* CaSn2ZnO4 [Imm2, no. 44]: rev-vdW-DF2 calculated band gap 1.40 eV
* Ag4WO5 [I4/m, no. 87]: BLYP calculated band gap 0.00 eV
* Y2Au3Si [Pmm2], +1.5% biaxial strain in the (100) plane, other dimensions held: DFT-PBEsol calculated band gap 0.00 eV
* CdMgO2 [Cmc21]: hybrid DFT (HSE06) calculated band gap 1.98 eV
* Y3ScO6 [R3], -1.6% uniaxial strain along [0001]: r2SCAN+D3(BJ)-ATM calculated band gap 5.05 eV
* Sc2PdSb3 [P-4m2, no. 115], +1.5% (001) biaxial strain: DFT (r2SCAN) calculated band gap 0.00 eV
* C6H16O14 [P-1, no. 2], under 2 GPa: GLLB-SC calculated band gap 8.42 eV
* As2S7 [P-1], on the lattice of P2S7: HSE06+D3(BJ) calculated band gap 2.03 eV
* CdSiO3 (cadmium metasilicate) [Pnma, no. 62]: hybrid DFT (HSE06) calculated band gap 4.39 eV [experiment: CdSiO3 (P21/c): band gap 5.1 eV (powder, 10 K, synchrotron UV-VUV luminescence excitation edge)]
* Sr2RuAlO6 [Fm-3m, no. 225], +2% (001) biaxial strain: BLYP (remark: not the ground state) calculated band gap 0.00 eV
* LaMnPtGe2 [I-4m2, no. 119], -3% (001) biaxial strain: hybrid DFT (HSE06) calculated band gap 0.00 eV
* SiHBr3 [P6_3, no. 173]: HSE06+D3(BJ) calculated band gap 5.92 eV